Calculated properties

Crystal & Symmetry & System & Theory & Remark & ΔE$_{f}$ [eV atom⁻¹] & observed \\
\hline
chalcopyrite ZnSnP$_{2}$ & - & - & MACE-MPA-0 (machine-learned potential) & - & -0.2 & formation enthalpy = -86.6 kJ/mol, or -0.224 eV/atom \\
Pb$_{3}$Ta$_{3}$C$_{4}$Ge$_{2}$ & No. 156 & - & DFT (LDA) & - & 0.8 & - \\
ZrSn$_{2}$PtTe$_{8}$ & No. 12 & - & PET-OMAD-S (machine-learned potential) & - & -0.3 & - \\
Ag2ClBr & Amm2 & - & DFT-r2SCAN & doubtful: it includes the strain energy of another functional's geometry & -0.5 & - \\
Ba$_{4}$NbV$_{6}$O$_{16}$ & No. 217 & - & PBE+U & - & -2.8 & - \\
ordered Mg$_{0.25}$Cd$_{0.5}$Zn$_{0.25}$S & No. 156 & 20% unlike-species pairs, P3m1 ordering & MACE-MPA-0 (machine-learned potential) & - & -0.9 & - \\
CrPS$_{4}$ & - & two-dimensional (2D) nanosheet & DFT-PBE & doubtful: it includes the strain energy of another functional's geometry & -0.4 & - \\
Pd$_{8}$Ta$_{3}$Si & No. 187 & - & DFT-r2SCAN & - & -0.3 & - \\
Mg3ZnO4 & R-3m & - & DFT-r2SCAN & doubtful: it includes the strain energy of another functional's geometry & -2.7 & - \\
AuCu4Al5 & C2/m & - & DFT-r2SCAN & doubtful: it includes the strain energy of another functional's geometry & -0.3 & - \\
In$_{2}$Te$_{2}$S & - & two-dimensional (2D) nanosheet & DFT-PBE & - & -0.3 & - \\
Al$_{6}$N$_{5}$As & No. 8 & - & PET-OMat-S (machine-learned potential) & - & -1.1 & - \\
LiHTa2O6 & R3 & - & DFT-PBEsol & - & -2.3 & - \\
GeSiO4 & Ima2 & - & SCAN & doubtful: it includes the strain energy of another functional's geometry & -2.3 & - \\
In$_{3}$Ag$_{5}$O$_{4}$ & No. 12 & - & PBE+D3(BJ) & doubtful: it includes the strain energy of another functional's geometry & -0.2 & - \\
CdBe$_{2}$Ge$_{2}$ & No. 129 & - & DFT-r2SCAN & - & 0.3 & - \\
ordered In$_{0.25}$Ga$_{0.25}$Al$_{0.5}$N & No. 6 & - & DFT-PBE & - & -0.7 & - \\
ordered LiIn$_{0.5}$Al$_{0.5}$ & No. 225 & - & PET-MAD-S 1.6 (machine-learned potential) & - & -0.2 & - \\
Janus SnSSe & - & - & PET-MAD-S 1.6+D3(BJ) (machine-learned potential) & - & -0.5 & - \\
ordered AlP$_{0.5}$As$_{0.5}$ & No. 8 & - & PET-OMat-S (machine-learned potential) & - & -0.5 & - \\
W2Mo2Se7Te & Pm & - & optB88-vdW & - & -0.5 & - \\
BaYAu$_{2}$O$_{5}$ & No. 123 & - & MACE-MPA-0 (machine-learned potential) & - & -1.6 & - \\
Fe3Si & Fm-3m & - & DFT-PBEsol & - & -0.4 & formation enthalpy = -81 kJ/mol, or -0.21 eV/atom \\
Co$_{6}$ZrPtGe$_{5}$ & No. 187 & - & DFT-PBEsol & - & -0.3 & - \\
AuAgHg$_{6}$ & No. 166 & - & PET-OMat-S (machine-learned potential) & doubtful: it relaxed to a cell whose proportions differ from the given one's by over 8% & 0.1 & - \\
orthorhombic BaLaLi10 & Pmmm & - & PET-MAD-S 1.6 (machine-learned potential) & doubtful: it relaxed to a cell whose proportions differ from the given one's by over 8% & 0.1 & - \\
CdGePSb & No. 160 & - & PET-OMAD-S (machine-learned potential) & - & 0.2 & - \\
ordered W$_{0.25}$Mo$_{0.75}$Te$_{2}$ & No. 44 & - & DFT (LDA) & doubtful: it includes the strain energy of another functional's geometry & -0.2 & - \\
TiTaCN & R3m & - & DFT-r2SCAN & - & -1.3 & - \\
CoP$_{2}$O$_{4}$ & No. 135 & - & PBE+U & - & -1.8 & - \\
WMo$_{2}$SnSe$_{8}$ & No. 187 & - & PBE+D3(BJ) & - & -0.4 & - \\
ordered Ti$_{0.5}$Zr$_{0.5}$S$_{2}$ & No. 164 & - & PET-OMat-S (machine-learned potential) & doubtful: it includes the strain energy of another functional's geometry & -1.4 & - \\